DFT results

We ran MACE-MPA-0 (machine-learned potential) on cubic Co3Ag (Pm-3m, cubic) (using the RhCo3 cell parameters) and found that its longitudinal speed of sound in a polycrystal is 5.849 km/s, its transverse speed of sound in a polycrystal is 3.014 km/s and its elastic Debye temperature is 439.1 K. When tetragonal ScYAs2 (P4/mmm, tetragonal) is calculated with DFT-LDA, the elastic constant C33 is 221.7 GPa and the elastic constant C44 is 41.29 GPa. When monoclinic Co3Pt2PdO6 (C2/m, monoclinic) is calculated with r²SCAN, the lattice constant a is 4.897 Å, the lattice constant b is 8.482 Å, the lattice constant c is 6.155 Å, the density is 10.37 g/cm³, the mean distance to the nearest neighbour is 1.922 Å and the β of the conventional cell is 105.4 °. When rhombohedral GaAlO3 (R3c, rhombohedral) is calculated with PET-OMAD-S (machine-learned potential), the volume is 9.1 Å³ per atom. We ran MACE-MPA-0 (machine-learned potential) on rhombohedral ordered Sn0.5Ge0.5 (R3m, rhombohedral) and found that its energy of formation is 0.08 eV per atom. We ran GGA-PBE on orthorhombic GeTiO4 (Cmmm, orthorhombic) (remark: doubtful) and found that its mean electronic relative permittivity is 6.029 and its long-wavelength refractive index (mean over directions) is 2.455. When trigonal ZnS (zinc sulfide) (P3m1, trigonal) (+1.6% uniaxial deformation along [1-100]) is calculated with GGA-PBEsol, the volume is 19.4 Å³ per atom. In the lab, unstrained ZnS (16-layer polytype, P63mc) shows a volume of 19.78 Å³/atom (diffraction). When Li2AgSb (Cmcm) is calculated with GGA-PBE, the energy of formation is -0.42 eV per atom. When monoclinic Ti2HfC3 (C2/m, monoclinic) (uniaxial ε_[100] = +2%, ε_⊥ = 0) is calculated with GGA-PBEsol (remark: doubtful: the k-mesh, or the interpolation on it, may be too coarse), the density of states within about 0.4 eV of the Fermi level is 0.165 states/eV per atom. We ran MACE-MPA-0 (machine-learned potential) on LaCoInGa (Cmmm) and found that its bulk modulus is 65 GPa. We ran GGA-PBE on AuCuSn2 (C2/m) (-2% uniaxial strain along [001]) and found that its lattice constant a is 22.70 Å, its lattice constant b is 4.319 Å, its lattice constant c is 5.237 Å, its density is 9.662 g/cm³, its mean distance to the nearest neighbour is 2.700 Å and its shortest distance from Au to its first shell of neighbours is 2.618 Å. We ran HSE06@PBE on tetragonal WCaBa2S6 (I4/m, tetragonal) (+3% biaxial strain parallel to (100)) (remark: doubtful: the step to a band edge, which was taken from another method's bands, may not hold here) and found that its calculated smallest direct gap is 1.153 eV. We ran PBE+SOC on a 2D slab of ordered GeS1.5Se0.5 (remark: doubtful) and found that its ionization potential is 5.77 eV. When monoclinic InYCa2Te5 (P21, monoclinic) is calculated with GGA-PBE, the density is 5.175 g/cm³, the mean distance to the nearest neighbour is 2.984 Å, the lattice constant a is 4.378 Å, the lattice constant b is 13.82 Å, the lattice constant c is 10.02 Å and the β of the conventional cell is 102.5 °. We ran PBE+U on monoclinic ordered Sr0.25Ca0.75MnO3 (Pm, monoclinic) and found that its net moment is 0.60 μB per atom. When cubic Zn2Ta (Fd-3m, cubic) is calculated with revPBE, the lowest optical phonon at the zone centre (negative if imaginary) is 104.8 cm⁻¹.